ordered Ga$_{0.375}$Al$_{0.625}$N (space group #156), P3m1 atomic arrangement with 12% mixed pairs / HSE06@PBE / calculated minimum direct band gap: 4.013 eV
Ca$_2$ZnN$_2$ (space group #139), +2.4% equibiaxial strain in (001) / HSE06@PBE / calculated minimum direct band gap: 2.087 eV; vs measured: unstrained Ca2ZnN2 (crystalline Ca2ZnN2, I4/mmm): smallest direct gap 1.9 eV (powder)